{"formula": "Heusler InAu2Y", "xc": "DFT-r2SCAN", "average volume per atom [A^3/atom]": 21, "observed": "volume 20.58 Å³/atom (diffraction)"}
{"formula": "monoclinic InLaBaO4", "sg": "P21/c", "xc": "DFT-r2SCAN", "average volume per atom [A^3/atom]": 16}
{"formula": "Li2PtCl6", "sg": "Pnnm", "xc": "DFT-r2SCAN", "average volume per atom [A^3/atom]": 22}
{"formula": "Cu3Si", "sg": "P63/mmc", "xc": "DFT-r2SCAN", "average volume per atom [A^3/atom]": 12}
{"formula": "orthorhombic Pt4Y3Ge4", "sg": "Immm", "xc": "DFT-r2SCAN", "average volume per atom [A^3/atom]": 19}
{"formula": "tetragonal NiMgCuF6", "sg": "P42nm", "xc": "r²SCAN+U", "average volume per atom [A^3/atom]": 11}
{"formula": "monoclinic PuSr2NaO6", "sg": "P21/c", "xc": "DFT-r2SCAN", "average volume per atom [A^3/atom]": 15}
{"formula": "NbVTe4", "sg": "P2/m", "xc": "r²SCAN+rVV10", "average volume per atom [A^3/atom]": 27}
{"formula": "tetragonal VCu2NaSe4", "sg": "P-42m", "xc": "r²SCAN+rVV10", "average volume per atom [A^3/atom]": 27}
{"formula": "rhombohedral Hg3AuBr", "sg": "R-3m", "xc": "r²SCAN+rVV10", "average volume per atom [A^3/atom]": 28}
{"formula": "Rb2ThI4Br2", "sg": "C2/m", "xc": "r²SCAN+rVV10", "average volume per atom [A^3/atom]": 43}
{"formula": "orthorhombic Al2Ag9Ca3", "sg": "Immm", "xc": "DFT-r2SCAN", "average volume per atom [A^3/atom]": 21}
{"formula": "tetragonal InCoLiF6", "sg": "P42nm", "xc": "r²SCAN+U", "average volume per atom [A^3/atom]": 12}
{"formula": "orthorhombic OsSrK2O5", "sg": "Immm", "xc": "DFT-r2SCAN", "average volume per atom [A^3/atom]": 15}
{"formula": "orthorhombic PdRu5Zr6", "sg": "Immm", "xc": "DFT-r2SCAN", "average volume per atom [A^3/atom]": 18}
{"formula": "Ba2CeRhO6", "sg": "Fm-3m", "xc": "DFT-r2SCAN", "average volume per atom [A^3/atom]": 15}
{"formula": "rhombohedral Al15Mg2Sr2", "sg": "R-3m", "xc": "DFT-r2SCAN", "average volume per atom [A^3/atom]": 19}
{"formula": "triclinic HgAgBaF6", "sg": "P1", "xc": "DFT-r2SCAN", "average volume per atom [A^3/atom]": 18}
{"formula": "Ni2RhBi4", "sg": "C2/m", "xc": "DFT-r2SCAN", "average volume per atom [A^3/atom]": 22}
{"formula": "rhombohedral Tl2TiI6O18", "sg": "R-3", "xc": "DFT-r2SCAN", "average volume per atom [A^3/atom]": 16, "observed": "volume 15.88 Å³/atom (296 K, diffraction)"}
{"formula": "tetragonal AuPd4Ca5", "sg": "P4/mmm", "xc": "DFT-r2SCAN", "average volume per atom [A^3/atom]": 22}
{"formula": "orthorhombic NiCoB", "sg": "Fmmm", "xc": "DFT-r2SCAN", "average volume per atom [A^3/atom]": 9}
{"formula": "rhombohedral Sn2Zn2Mg2Ba", "sg": "R-3m", "xc": "DFT-r2SCAN", "average volume per atom [A^3/atom]": 25}
{"formula": "rhombohedral Al9Ir8Ti13", "sg": "R3m", "xc": "DFT-r2SCAN", "average volume per atom [A^3/atom]": 16}